vdW-DF-cx predicts that orthorhombic TaNbO₅ in Cmcm (remark: doubtful) has a hole conductivity effective mass (directional harmonic mean) of 1.435 m_0.

PBEsol gives tetragonal Ba₂ZrTiO₆ in P4/mmm a V/N of 13.6 A^3/atom.

MACE-MPA-0 (machine-learned potential) predicts that cubic Co₃S₄ in Fd3̄m (uniaxially strained by +1.5% along [001]) has a V/N of 14.4 A^3/atom. As measured, unstrained Co3S4 (Fd-3m) has a volume of 14.91 Å³/atom (diffraction).

PBE+D3(BJ) predicts that rhombohedral Sb₂STe₂ in R3m (under biaxial strain of +2.25% in the (0001) plane) has a V/N of 29.0 A^3/atom.

PBEsol+D3(BJ) gives rock-salt ZnO in Fm3̄m a V/N of 9.5 A^3/atom. Measurements on ZnO (P63mc) find a volume of 11.90 Å³/atom (293 K, diffraction).

RPBE predicts that rhombohedral ordered In₀.₇₅Ga₀.₂₅P in R3m (uniaxially strained by +2% along [0001]) has a calculated band-gap energy of 0.28 eV. When In0.75Ga0.25P (P63mc) is measured, the band gap is 1.6 eV (nanostructure, 10 K, photoluminescence assigned to band-to-band emission).

r2SCAN predicts that antifluorite Mg2Sn in Fm-3m (at 3 GPa) has a calculated band-gap energy of 0.29 eV. Experimentally, Mg2Sn (antifluorite, Fm-3m) at ambient pressure has a band gap of 0.21 eV (298 K).

vdW-DF-cx predicts that tetragonal TiWO₅ in I4mm (at 16 gigapascals) has a calculated lowest direct bandgap of 0.947 eV.

GFN1-xTB (tight binding) gives triclinic In₅NP₃As in P1 (P1-ordered) a bulk modulus B0 of 63 GPa.

PBE predicts that Ta6CN2 in P312 (-0.8% biaxial strain in the (10-10) plane) has a V/N of 13.5 A^3/atom.

PBE predicts that orthorhombic Hf₂ZrNbO₈ in Pmm2 has a density of 8.281 g/cm³, a mean nearest-neighbor separation of 2.061 Å, a cell parameter a of 3.591 Å, a unit-cell parameter b of 3.592 Å, a unit cell dimension c of 10.40 Å and a ⟨d⟩ from the Nb site to its 4 NNs of 2.044 Å.

CHGNet 0.3.0 (machine-learned potential) gives hcp Tc in P63/mmc (at 5 GPa) a V/N of 14.3 A^3/atom. Experiment gives Tc (P63/mmc) at ambient pressure a volume of 14.30 Å³/atom (diffraction).

HSE06@PBE gives rhombohedral ordered Ge₀.₅Si₀.₅C in R3m (at 1 gigapascals) a calculated lowest direct bandgap of 1.907 eV.

HSE06@PBE gives β-Y2Si2O7 in C2/m (-0.8% uniaxial strain along [001]) a calculated band-gap energy of 6.55 eV.

r2SCAN predicts that hexagonal La₂O₃ (+3% uniaxial deformation along [112̄0], cell otherwise fixed) has a calculated lowest direct bandgap of 4.395 eV. Experimentally, La2O3 (C-form, Ia-3) has an optical gap of 5.6 eV (film, onset of strong absorption, UV absorption edge).

PBEsol predicts that tetragonal Ca₂Cd₃As₃ in P4mm has a density of 6.025 g/cm³, a mean nearest-neighbor separation of 2.906 Å, a cell parameter a of 4.189 Å, a unit cell dimension c of 10.08 Å and a ⟨d⟩ from the Cd site to its 12 NNs of 3.163 Å.